Computed values

TaV5W6, film, in (001) orientation,, parent-cubic {110} orientation, thickness of about 13 Å, with replacement of the outermost vanadium by hafnium
functional: HSE06
work function: 4.94 eV

K5LiSb2 (R-3m), Cd_{Li} center, site fraction 1/4
functional: r2SCAN+rVV10
remark: doubtful
substitutional energy: 1.08 eV

V3Mo (Fm-3m), (110) face, 6.4 Å thick layer
functional: MACE-MPA-0 (machine-learned potential)
γ_surf: 2.61 J/m^2

pyrite-type PbO2 (Pa-3), (110) face, 3.8 Å thick layer
functional: HSE06
IP: 8.29 eV

B2 IrAl (Pm-3m), Au substituting for Al, 1 in 16
functional: v2-sregTM
D(E) averaged from about 0.4 eV below to about 0.4 eV above EF: 0.192 states/eV per atom

Sn4Hg2S3Te3 (Pm)
functional: r2SCAN
mean atomic volume: 29.8 Å^3/atom

Mg2Si (P4/nmm)
functional: HSE06
D(E) averaged from about 0.2 eV below to about 0.2 eV above EF: 0.213 states/eV per atom

BaScCuTe2Se (Cmc21)
functional: MACE-MPA-0 (machine-learned potential)
E_form: -1.28 eV per atom

Ti5NbCo6 (Immm), (010) face, 9.7 Å thick layer
functional: N12
D(E) averaged from about 0.2 eV below to about 0.2 eV above EF: 0.953 states/eV per atom

CaMgAg4 (F-43m), Li_{Mg} center, site fraction 1/4
functional: HSE06
D(E) averaged from about 0.4 eV below to about 0.4 eV above EF: 0.359 states/eV per atom

LaVO4 (I41/a)
functional: HSE06
mean atomic volume: 13.4 Å^3/atom
measured: LaVO4 (P21/c): volume = 13.91 Å³/atom (diffraction)

Ba2HgS3 (Pnma), P_{S} center (site 3 of 3), dopant: P, 4.17%
functional: HSE06
remark: doubtful
calculated largest energy gap near the Fermi level: 1.199 eV